DFT results

In the lab, NbN (P63/mmc) shows a volume of 10.55 Å³/atom (diffraction). With DFT (PBEsol), we obtain for δ′-niobium mononitride a volume of 10 Å³ per atom.
With DFT (r2SCAN), we obtain for ordered CuGaSe1.5S0.5 in C2 a volume of 21 Å³ per atom.